DFT results

rMS-RPBEl run on zinc blende CoN finished: atomic volume = 9.5 Å^3/atom
HSE06 run on AuGa4Sb (space group R-3m, no. 166) finished: atomic volume = 22.3 Å^3/atom
r²SCAN run on Be2Zn5S7 (space group R3m, no. 160) finished: atomic volume = 18.1 Å^3/atom
PBEsol run on ordered Ga0.5Al0.5P (space group R3m, no. 160) finished: atomic volume = 20.3 Å^3/atom
CHGNet 0.3.0 (machine-learned potential) run on Pd2In3 (space group P-3m1, no. 164), +1.2% equibiaxial strain in (0001) finished: atomic volume = 20.9 Å^3/atom
PET-OMAD-S+D3(BJ) (machine-learned potential) run on Xe (space group Im-3m), at 3 GPa finished: atomic volume = 40.5 Å^3/atom
HSE06 run on Sr2PbS3 (space group Immm, no. 71) finished: atomic volume = 27.2 Å^3/atom
PBEsol run on Sc3In3SnSe8 (space group R-3m, no. 166), under 4 GPa pressure finished: atomic volume = 23.5 Å^3/atom
PET-OMat-S (machine-learned potential) run on Fe2Pt (space group P-3m1), at 20 GPa finished: atomic volume = 11.9 Å^3/atom
MACE-MPA-0+D3(BJ) (machine-learned potential) run on C7H8N4Te (space group P2_1, no. 4), -3% equibiaxial strain in (010) finished: atomic volume = 11.1 Å^3/atom
GFN1-xTB (tight binding) run on SnPb4Se5 (space group R-3m, no. 166) finished: atomic volume = 25.2 Å^3/atom
HSE06 run on CaFeNiSi2 (space group I-4m2, no. 119) finished: atomic volume = 14.9 Å^3/atom
HSE06 run on ordered CdS0.75Se0.25 (space group Pm, no. 6) finished: atomic volume = 26.4 Å^3/atom
PBEsol run on Y2Cu2Ge (space group Cmmm, no. 65) finished: atomic volume = 19.0 Å^3/atom
PBEsol run on AuCu3 (space group Pmm2, no. 25) finished: atomic volume = 13.0 Å^3/atom; vs experiment: AuCu3 (Pm-3m): volume = 13.08 Å³/atom (diffraction)
PBEsol run on W2Rh2CoAl5 (space group P-1, no. 2), P-1 ordering finished: atomic volume = 13.7 Å^3/atom